{"compound": "cesium azide", "space_group": "P4/mmm", "method": "PBEsol", "bulk modulus [GPa]": 18, "observed": "CsN3 (I4/mcm): bulk modulus = 18 GPa (powder, 295 K, synchrotron XRD in a diamond anvil cell)"}